Calculations on trigonal tellurium (P3_121) (2 GPa) with PBE+D3(BJ) yield a V/N of 30.5 A^3/atom. In the lab, Te (P3121) at ambient pressure shows a volume of 34.00 Å³/atom (diffraction).

With DFT-r2SCAN, we obtain for hcp strontium a density of states within about 0.2 eV of the Fermi energy of 1.332 states/eV per atom, a Hill shear modulus of 6.63 GPa, a modulus of elasticity (Hill average) of 16.81 GPa, a ΔE vs. FCC of 4.28 meV per atom, a ν_VRH of 0.269 and an aggregate compressional wave velocity V_P of 2.865 km s⁻¹. Experimentally, Sr (Fm-3m) has a longitudinal speed of sound of 2780 m/s (293 K). Experimentally, Sr (fcc, Fm-3m) has a Young's modulus of 16 GPa and a Poisson's ratio of 0.28 (polycrystal). Experimentally, Sr (α (A1), Fm-3m) has a shear modulus of 6.03 GPa (298 K).